Calculated properties

[HSE06@PBE] zincblende HfC(110) (space group F-43m), 14.1 Å film: theoretical direct band gap = 1.103 eV
[GGA-PBEsol] Si₇C (space group P-4m2): mean density of states in a window of roughly ±0.4 eV centred on E_F = 0.091 states/eV per atom
[HSE06@PBE] alpha-SnSe (space group Pnma), two-dimensional (2D) nanosheet, 4 layers: ionisation energy = 4.64 eV; vs experiment: SnSe (orthorhombic (GeS-type, Pnma)): ionisation energy 4.92 eV ((100) face, XPS secondary cut-off)
[PBE0@PBE] InSb, (110)-oriented film, about 9 Å thick: ionisation energy = 5.16 eV